Calculated properties

When Ag3AsO4 (P-43n) is measured, the band gap is 1.55 eV (powder, diffuse reflectance). HSE06 predicts that Ag3AsO4 [R3c] (remark: doubtful) has a computed E_g of 1.3 eV. r2SCAN+rVV10 predicts that CrZrSb [Pnma] (+1.6% uniaxial strain along [010]) has a computed E_g of 0.0 eV. HSE06 predicts that ZnAg2SiO4 [Pc] (+1.6% biaxial strain in the (001) plane) has a computed E_g of 2.3 eV. Experimentally, Xe (solid) at ambient pressure has a band gap of 9.28 eV (ionization to conduction band bottom). HSE06+D3 gives Xe [P63/mmc] (at 4 GPa) a computed E_g of 7.7 eV. B3LYP predicts that ScCdPS [R3m] (on the lattice of CdInPS) has a computed E_g of 3.1 eV. Experimentally, V3Sn (Pm-3n) has a band gap of 0 eV (a metal, no gap). r2SCAN+rVV10 gives A15 V3Sn [Pm-3n] a computed E_g of 0.0 eV. GGA-PBEsol predicts that ordered LaP0.5As0.5 [Fd-3m] has a computed E_g of 0.0 eV. HSE06 gives Ta3O8 [Pmma] (+1.5% uniaxial strain along [010]) a computed E_g of 0.0 eV. HSE12 gives AlZr3O [Cmcm] (+0.5% biaxial strain in the (001) plane) a computed E_g of 0.0 eV. HSE12 predicts that ZrNbGe2 [P-6m2] (at 5 GPa) has a computed E_g of 0.0 eV. HSE03 gives Y2AsBi [P4/mmm] a computed E_g of 0.0 eV. PBEsol+DMFT predicts that Ir3MnO8 [R-3m] (+1% uniaxial strain along [11-20]) has a computed E_g of 0.0 eV. sX-LDA predicts that C12H8O4S4 [C2221] (-2.4% biaxial strain in the (001) plane) has a computed E_g of 1.9 eV. HSE06 predicts that SrNi2In2 [C2/m] has a computed E_g of 0.0 eV. HSE06 gives ordered La2Ni3AuSi0.5Ge3.5 [I-42m] (+2% biaxial strain in the (001) plane) a computed E_g of 0.0 eV. r²SCAN gives AgCu3Al8 [C222] a computed E_g of 0.0 eV.